First-principles data

crystal & space group & case & measured & theory & remark & result \\
\hline
Ta3NbO10 & Pm & neutral O vacancy (site 8 of 10), 28-atom cell & - & PBE & - & calculated widest gap in the density of states around E_F 1.621 eV; calculated ε(lowest unoccupied) − ε(highest occupied) 0.281 eV \\
orthorhombic zirconium(IV) oxide (ZrO2) & Pbcn & - & ZrO2 (phase not stated): band gap 5.8 eV (indirect) & LDA & - & calculated widest gap in the density of states around E_F 4.130 eV; calculated ε(lowest unoccupied) − ε(highest occupied) 4.130 eV \\
tetragonal MgNaAs & P4/nmm & - & - & HSE06@PBE & - & calculated widest gap in the density of states around E_F 1.715 eV; calculated ε(lowest unoccupied) − ε(highest occupied) 1.715 eV \\
tetragonal KNaCl2 & P4/mmm & neutral K self-interstitial (K_i), 32-atom cell & - & PBE+D4 & - & calculated widest gap in the density of states around E_F 4.609 eV; calculated ε(lowest unoccupied) − ε(highest occupied) 0.000 eV \\
BiBr3 & C2/m & - & - & rev-vdW-DF2 & - & calculated widest gap in the density of states around E_F 2.607 eV; calculated ε(lowest unoccupied) − ε(highest occupied) 2.607 eV \\
AlInO3 & R32 & neutral Al-on-In antisite, 40-atom cell & - & vdW-DF-C09 & - & calculated widest gap in the density of states around E_F 2.248 eV; calculated ε(lowest unoccupied) − ε(highest occupied) 2.248 eV \\
trigonal ZnMgO2 & P3m1 & neutral O vacancy (VO) (site 6 of 6), 36-atom cell & Mg0.5Zn0.5O (alloy): band gap 4.5 eV (film) & PBEsol & - & calculated widest gap in the density of states around E_F 1.774 eV; calculated ε(lowest unoccupied) − ε(highest occupied) 1.774 eV \\
rock-salt aluminium nitride & - & Pb substitutional on Al (PbAl), 1 in 27 & undoped AlN (adamantine, P63mc): band gap 6.2 eV (300 K) & mBJ & - & calculated widest gap in the density of states around E_F 2.585 eV; calculated ε(lowest unoccupied) − ε(highest occupied) 0.260 eV \\
ZnO & P63mc & Cu substituting for Zn (site 1 of 2), 6.25% Cu & undoped ZnO (phase not stated): band gap 3.44 eV (direct, extrapolated to 0 K) & HSE06 & - & calculated widest gap in the density of states around E_F 0.818 eV; calculated ε(lowest unoccupied) − ε(highest occupied) 0.000 eV; net spin magnetization integrated over the cell 1 Bohr magnetons; highest spin moment of any atom 0.615 Bohr magnetons \\
cubic SnPdTh & F-43m & - & - & WC & - & calculated widest gap in the density of states around E_F 0.318 eV; calculated ε(lowest unoccupied) − ε(highest occupied) 0.318 eV \\
tetragonal copper niobium selenide (Cu3NbSe4) & P-42m & under -3% of biaxial strain in the (001) plane (on the ordered crystal's own axes) & unstrained Cu3NbSe4 (P-43m): band gap 2.13 eV (optical) & HSE06 & - & calculated widest gap in the density of states around E_F 1.947 eV; calculated ε(lowest unoccupied) − ε(highest occupied) 1.947 eV \\
trigonal Ga2ScN3 & P3m1 & - & - & r2SCAN & - & calculated widest gap in the density of states around E_F 2.581 eV; calculated ε(lowest unoccupied) − ε(highest occupied) 2.581 eV \\
rhombohedral AlGaIn2O6 & R3 & - & - & HSE06@PBE & - & calculated widest gap in the density of states around E_F 3.489 eV; calculated ε(lowest unoccupied) − ε(highest occupied) 3.489 eV \\
trigonal InGa2N3 & P3m1 & - & - & HSE06 & - & calculated widest gap in the density of states around E_F 1.610 eV; calculated ε(lowest unoccupied) − ε(highest occupied) 1.610 eV \\
tetragonal MoCaBa2O6 & I4/m & neutral Mo vacancy (VMo), 40-atom cell & - & B3LYP & doubtful & calculated widest gap in the density of states around E_F 1.785 eV \\
trigonal Ga8Se7S & P3m1 & - & - & HSE06@PBE & - & calculated widest gap in the density of states around E_F 1.541 eV; calculated ε(lowest unoccupied) − ε(highest occupied) 1.541 eV \\